First-principles data

1. K2As2SnS6 (P-3, #147): PBEsol computed band gap E_g 1.20 eV; vs measured: band gap 1.89 eV (powder, diffuse reflectance)
2. HfTi2Si3 (Cmmm, #65): PBEsol average DOS within approximately ±0.2 eV of the Fermi level 0.523 states/eV per atom